DFT results

Task: estimate the GGA-PBEsol result for Nb$_2$AlC MAX phase (+3.6% uniaxial strain along [11-20]).
Answer: average DOS within approximately ±0.2 eV of the Fermi level 0.411 states/eV per atom, E(ε) − E(0) 14.38 meV atom⁻¹ and axial stress under uniaxial loading (tensile positive) 8.913 GPa

Task: estimate the r2SCAN meta-GGA result for RuPt in P4/mmm, no. 123 (+1.12% shear strain between [001] and [100]).
Answer: average DOS within approximately ±0.2 eV of the Fermi level 1.331 states/eV per atom, average band velocity magnitude at E$_F$ 4.877 10⁵ m/s, E(ε) − E(0) 1.240 meV atom⁻¹ and tangential stress 2.403 GPa

Q: What does HSEsol give for CrRu2Rh6 in C2/m (+2.4% biaxial strain in the (001) plane, other dimensions held)?
A: The average DOS within approximately ±0.2 eV of the Fermi level is 0.777 states/eV per atom, the E(ε) − E(0) is 33.71 meV atom⁻¹ and the mean in-plane stress σ$_∥$ (positive = tensile) is 16.20 GPa.

Q: What does GGA-PBEsol give for YRu$_3$AlAs in P$\bar{6}$m2, no. 187 (remark: doubtful)?
A: The average DOS within approximately ±0.2 eV of the Fermi level is 0.877 states/eV per atom.

Task: estimate the DFT-LDA result for PdAu$_2$ in C2/m, no. 12 (-3.6% uniaxial strain along [010]).
Answer: average DOS within approximately ±0.2 eV of the Fermi level 0.388 states/eV per atom

Task: estimate the HSE12s+SOC result for Hf5Cd4Al in P4/mmm.
Answer: average DOS within approximately ±0.2 eV of the Fermi level 0.755 states/eV per atom

Q: What does r2SCAN meta-GGA give for IrPt4Ag3 in P3m1 (+1.5% biaxial strain in the (0001) plane, other dimensions held)?
A: The average DOS within approximately ±0.2 eV of the Fermi level is 0.965 states/eV per atom and the spin polarisation in the vicinity of the Fermi level is -12.13 %.

Task: estimate the r2SCAN meta-GGA result for Ti$_2$AuAl in I4/mmm, no. 139.
Answer: average DOS within approximately ±0.2 eV of the Fermi level 1.205 states/eV per atom and average band velocity magnitude at E$_F$ 3.177 10⁵ m/s

Task: estimate the DFT-LDA result for La$_2$NiO$_4$ in I4/mmm, no. 139 (+2% biaxial strain in the (001) plane).
Answer: average DOS within approximately ±0.2 eV of the Fermi level 0.231 states/eV per atom, spin polarisation in the vicinity of the Fermi level -7.91 % and largest local magnetic moment (spin contribution) 0.736 μB
Experiment gives unstrained La2NiO4 (P42/ncm) an ordered moment of 1.7 μB (for Ni, roughly).

Task: estimate the DFT-LDA result for Sr$_2$Pt$_4$Si$_3$ in I$\bar{4}$m2, no. 119 (-3% biaxial strain in the (100) plane, other dimensions held).
Answer: average DOS within approximately ±0.2 eV of the Fermi level 0.586 states/eV per atom

Task: estimate the GGA-PBEsol result for VCo7 in P-6m2 (remark: doubtful).
Answer: average DOS within approximately ±0.2 eV of the Fermi level 0.966 states/eV per atom, spin polarisation in the vicinity of the Fermi level -44.08 %, G$_H$ 124.1 GPa, aggregate Young's modulus Y (VRH) 318.5 GPa, stiffness matrix element C11 414.9 GPa and stiffness matrix element C12 183.4 GPa

Q: What does OFR2 give for ScTiP2 in P4/mmm?
A: The average DOS within approximately ±0.2 eV of the Fermi level is 0.487 states/eV per atom and the average band velocity magnitude at E$_F$ is 4.790 10⁵ m/s.

Q: What does r2SCAN meta-GGA give for WIr$_2$Co in P4/mmm, no. 123?
A: The average DOS within approximately ±0.2 eV of the Fermi level is 0.797 states/eV per atom, the average band velocity magnitude at E$_F$ is 3.529 10⁵ m/s and the relative energy vs. the Cmcm polymorph is 78.12 meV atom⁻¹.

Task: estimate the GGA-PBEsol result for Pt5CuP in P4/mmm (+0.75% biaxial strain in the (001) plane).
Answer: average DOS within approximately ±0.2 eV of the Fermi level 0.798 states/eV per atom, E(ε) − E(0) 1.758 meV atom⁻¹ and mean in-plane stress σ$_∥$ (positive = tensile) 2.449 GPa

Q: What does vdW-DF3-opt1 give for WVS4 in Cmm2 (on the lattice of WMoS4)?
A: The average DOS within approximately ±0.2 eV of the Fermi level is 0.509 states/eV per atom.

Q: What does r2SCAN meta-GGA give for Sr4PdAu3 in Pmm2 (+1.5% uniaxial strain along [001], other dimensions held) (remark: doubtful)?
A: The average DOS within approximately ±0.2 eV of the Fermi level is 0.473 states/eV per atom.

Q: What does TM give for cesium hexafluoroiridate(IV) in Fm$\bar{3}$m, no. 225 (+3% biaxial strain in the (111) plane)?
A: The average DOS within approximately ±0.2 eV of the Fermi level is 0.842 states/eV per atom, the spin polarisation in the vicinity of the Fermi level is -98.37 % and the largest local magnetic moment (spin contribution) is 0.715 μB.

Q: What does mTASK give for lutetium monotelluride in P6$_3$/mmc, no. 194 (remark: doubtful)?
A: The average DOS within approximately ±0.2 eV of the Fermi level is 0.303 states/eV per atom.

Q: What does r²SCAN+SOC give for Zr$_2$Ti$_2$Ag in Cmmm, no. 65?
A: The average DOS within approximately ±0.2 eV of the Fermi level is 1.078 states/eV per atom.

Q: What does GGA-PBEsol give for Mo$_5$Ni$_2$ in C2/m, no. 12 (at 6 GPa)?
A: The average DOS within approximately ±0.2 eV of the Fermi level is 0.809 states/eV per atom.

Q: What does r²SCAN+SOC give for Ta$_5$Al in C2/m, no. 12 (at 9 GPa)?
A: The average DOS within approximately ±0.2 eV of the Fermi level is 0.750 states/eV per atom.

Q: What does r2SCAN meta-GGA give for TiTaCo$_6$ in Fm$\bar{3}$m, no. 225?
A: The average DOS within approximately ±0.2 eV of the Fermi level is 0.814 states/eV per atom, the G$_H$ is 140.5 GPa, the aggregate Young's modulus Y (VRH) is 355.4 GPa, the stiffness matrix element C11 is 379.1 GPa, the stiffness matrix element C12 is 188.7 GPa and the stiffness matrix element C44 is 182.3 GPa.

Task: estimate the WC result for NbRuMo$_6$ in P4/mmm, no. 123.
Answer: average DOS within approximately ±0.2 eV of the Fermi level 0.898 states/eV per atom

Q: What does HISS give for ReMoPBi$_3$ in Cm, no. 8?
A: The average DOS within approximately ±0.2 eV of the Fermi level is 0.460 states/eV per atom.